Calculated properties

1. LaZnSbO (space group P4/nmm, No. 129): PBE cell parameter a 4.248 angstrom, lattice parameter c 9.640 angstrom, volumetric mass density 6.531 g cm⁻³, mean nearest-neighbour distance 2.580 angstrom, minimum interatomic distance 2.416 angstrom; vs measured: a = 4.226, c = 9.538 Å (powder, 293 K, X-ray diffraction)
2. GaAl$_{2}$N$_{3}$ (gallium aluminum nitride) (space group P3m1, No. 156), Zn$_\text{Al}$ (site 3 of 4), site fraction 1/16: PBEsol cell parameter a 3.136 angstrom, lattice parameter c 15.26 angstrom, ⟨d⟩ from the doped site to its 4 NNs 2.005 angstrom, atomic volume change ΔΩ/Ω$_{0}$ 0.597 %
3. zinc-blende GaP (space group F-43m), Te substituting for P, 1 in 16: PBEsol cell parameter a 5.473 angstrom, ⟨d⟩ from the doped site to its 4 NNs 2.650 angstrom, atomic volume change ΔΩ/Ω$_{0}$ 2.178 %
4. LiAg$_{3}$I$_{4}$ (lithium silver iodide) (space group P$\bar{4}$3m, No. 215), Cd$_\text{Li}$, site fraction 1/4: PBEsol cell parameter a 6.463 angstrom, ⟨d⟩ from the doped site to its 4 NNs 3.007 angstrom, atomic volume change ΔΩ/Ω$_{0}$ 2.049 %
5. HfZrN2 (space group Pm), C substituting for N (site 2 of 6), 16.7% C: r²SCAN cell parameter a 5.613 angstrom, b-axis length 3.234 angstrom, lattice parameter c 7.923 angstrom, ⟨d⟩ from the doped site to its 6 NNs 2.276 angstrom, atomic volume change ΔΩ/Ω$_{0}$ 1.276 %
6. beta-Zr$_{2}$N$_{2}$S, F$_\text{S}$, site fraction 1/8: r²SCAN cell parameter a 3.617 angstrom, lattice parameter c 12.82 angstrom, ⟨d⟩ from the doped site to its 12 NNs 2.965 angstrom, atomic volume change ΔΩ/Ω$_{0}$ -0.378 %
7. dicopper antimonide (Cu$_{2}$Sb), film, in (001) orientation,, approximately 12 Å thick: PBE cell parameter a 4.024 angstrom, mean nearest-neighbour distance 2.615 angstrom, thickness between the outermost atoms 10.13 angstrom
8. Si3C (space group P-4m2): PBE cell parameter a 3.445 angstrom, lattice parameter c 5.032 angstrom
9. intermetallic VIr$_{3}$ (space group I4/mmm, No. 139): PBEsol cell parameter a 3.802 angstrom, lattice parameter c 7.574 angstrom, volumetric mass density 19.04 g cm⁻³, mean nearest-neighbour distance 2.683 angstrom, minimum interatomic distance 2.683 angstrom
10. In$_{3}$GaSe$_{3}$S (space group P3m1, No. 156), Ge$_\text{In}$ (site 2 of 3), site fraction 1/12: PBE+D3(BJ) cell parameter a 3.919 angstrom, lattice parameter c 16.20 angstrom, ⟨d⟩ from the doped site to its 4 NNs 2.593 angstrom, atomic volume change ΔΩ/Ω$_{0}$ -0.443 %
11. Si2N2O (space group Cmc21), Ga substituting for Si, 12.5% Ga: PBEsol cell parameter a 9.067 angstrom, b-axis length 5.546 angstrom, lattice parameter c 4.939 angstrom, ⟨d⟩ from the doped site to its 4 NNs 1.868 angstrom, atomic volume change ΔΩ/Ω$_{0}$ 3.474 %
12. MgCdZn$_{4}$O$_{6}$ (magnesium cadmium zinc oxide) (space group P1, No. 1), N$_\text{O}$ (site 2 of 6), site fraction 1/12: PBEsol cell parameter a 3.281 angstrom, b-axis length 5.288 angstrom, lattice parameter c 8.743 angstrom, ⟨d⟩ from the doped site to its 4 NNs 1.980 angstrom, atomic volume change ΔΩ/Ω$_{0}$ -0.118 %
13. GaAl$_{3}$O$_{6}$ (gallium aluminum oxide) (space group R3, No. 146), Sn$_\text{Al}$ (site 2 of 3), 8.33% Sn-doped: PBEsol cell parameter a 4.904 angstrom, lattice parameter c 13.18 angstrom, ⟨d⟩ from the doped site to its 6 NNs 2.171 angstrom, atomic volume change ΔΩ/Ω$_{0}$ 3.463 %
14. Ti2GeSi3 (space group C2): PBE cell parameter a 4.868 angstrom, b-axis length 8.371 angstrom, lattice parameter c 4.954 angstrom, volumetric mass density 4.769 g cm⁻³, mean nearest-neighbour distance 2.568 angstrom, conventional-cell β 119.4 deg
15. L10 PdNi (space group P4/mmm): PBEsol cell parameter a 2.664 angstrom, lattice parameter c 3.555 angstrom, volumetric mass density 10.87 g cm⁻³, mean nearest-neighbour distance 2.590 angstrom, minimum interatomic distance 2.590 angstrom
16. TiMoS2Te2 (space group P3m1), Cl substituting for S (next to 3 Mo), 1 in 8: r2SCAN+D3(BJ) cell parameter a 3.442 angstrom, lattice parameter c 13.01 angstrom, ⟨d⟩ from the doped site to its 3 NNs 2.545 angstrom, atomic volume change ΔΩ/Ω$_{0}$ 0.354 %
17. magnesium metavanadate (MgV$_{2}$O$_{6}$) (space group C2/m, No. 12): PBE cell parameter a 10.12 angstrom, b-axis length 3.473 angstrom, lattice parameter c 7.092 angstrom, volumetric mass density 2.981 g cm⁻³, mean nearest-neighbour distance 1.748 angstrom, conventional-cell β 96.45 deg
18. GeCr$_{2}$SiTe$_{6}$ (space group R3, No. 146), Sn$_\text{Cr}$ (site 1 of 2), site fraction 1/6: rev-vdW-DF2 cell parameter a 6.929 angstrom, lattice parameter c 20.43 angstrom, ⟨d⟩ from the doped site to its 6 NNs 3.039 angstrom, atomic volume change ΔΩ/Ω$_{0}$ 2.725 %
19. CdZn$_{3}$O$_{4}$ (cadmium zinc oxide) (space group P3m1, No. 156), Al$_\text{Zn}$ (site 1 of 6), 16.7% Al-doped: r²SCAN cell parameter a 3.268 angstrom, ⟨d⟩ from the doped site to its 4 NNs 1.872 angstrom, atomic volume change ΔΩ/Ω$_{0}$ -2.580 %
20. MgZnCl$_{4}$ (magnesium zinc chloride) (space group P2/m, No. 10): PBE+D3(BJ) cell parameter a 5.831 angstrom, b-axis length 3.583 angstrom, lattice parameter c 6.199 angstrom, volumetric mass density 2.968 g cm⁻³, mean nearest-neighbour distance 2.479 angstrom, conventional-cell β 90.14 deg
21. Li$_{2}$CuAlAs$_{2}$ (lithium copper aluminum arsenide) (space group R3m, No. 160): PBEsol cell parameter a 4.132 angstrom, lattice parameter c 20.38 angstrom, volumetric mass density 4.204 g cm⁻³, mean nearest-neighbour distance 2.448 angstrom, minimum interatomic distance 2.368 angstrom
22. InAlSb$_{2}$ (indium aluminum antimonide) (space group P$\bar{4}$m2, No. 115), Cd$_\text{In}$, doped with 25% cadmium and biaxially strained by -2.25% in the (001) plane: PBEsol cell parameter a 4.372 angstrom, lattice parameter c 6.511 angstrom, ⟨d⟩ from the doped site to its 4 NNs 2.751 angstrom, atomic volume change ΔΩ/Ω$_{0}$ 0.272 %
23. RbBr (space group Immm), Ca substituting for Rb, under +3% of biaxial strain in the (110) plane, 1 in 16: PBE cell parameter a 4.834 angstrom, b-axis length 5.112 angstrom, lattice parameter c 7.229 angstrom, ⟨d⟩ from the doped site to its 6 NNs 3.003 angstrom, atomic volume change ΔΩ/Ω$_{0}$ -0.259 %
24. GaAlNP (space group P3m1, No. 156): PBEsol cell parameter a 3.500 angstrom, lattice parameter c 5.817 angstrom, volumetric mass density 3.812 g cm⁻³, mean nearest-neighbour distance 2.035 angstrom, minimum interatomic distance 1.887 angstrom
25. stannous oxide (SnO) (space group Pmn2$_{1}$, No. 31): PBE+D3(BJ) (remark: doubtful) cell parameter a 3.358 angstrom, b-axis length 5.728 angstrom, lattice parameter c 3.874 angstrom
26. MgZn$_{4}$Te$_{5}$ (magnesium zinc telluride) (space group R3m, No. 160): PBE cell parameter a 4.411 angstrom, lattice parameter c 54.24 angstrom, volumetric mass density 5.034 g cm⁻³, mean nearest-neighbour distance 2.687 angstrom, minimum interatomic distance 2.674 angstrom
27. Mo$_{3}$SSe$_{4}$Te (space group Cm, No. 8): PBE+D3(BJ) cell parameter a 12.96 angstrom, b-axis length 3.298 angstrom, lattice parameter c 9.971 angstrom
28. GeSi$_{3}$C$_{3}$Sn (space group P3m1, No. 156): PBE cell parameter a 3.377 angstrom, lattice parameter c 11.55 angstrom
29. Ta2NbN3 (space group P3): PBEsol cell parameter a 5.186 angstrom, lattice parameter c 5.791 angstrom
30. titanium mononitride (TiN) (space group I4/mmm, No. 139), Se$_\text{N}$, -0.75% biaxial strain in the (001) plane, 1/16 doping: PBEsol cell parameter a 2.951 angstrom, lattice parameter c 4.321 angstrom, ⟨d⟩ from the doped site to its 6 NNs 2.326 angstrom, atomic volume change ΔΩ/Ω$_{0}$ 2.434 %
31. rock-salt sodium iodide, Se$_\text{I}$, site fraction 1/16: PBEsol cell parameter a 6.364 angstrom, ⟨d⟩ from the doped site to its 6 NNs 3.054 angstrom, atomic volume change ΔΩ/Ω$_{0}$ -1.288 %
32. In$_{2}$PAs (space group Pmn2$_{1}$, No. 31), Sb$_\text{As}$, site fraction 1/8: r²SCAN cell parameter a 4.254 angstrom, b-axis length 7.377 angstrom, lattice parameter c 6.989 angstrom, ⟨d⟩ from the doped site to its 4 NNs 2.774 angstrom, atomic volume change ΔΩ/Ω$_{0}$ 1.346 %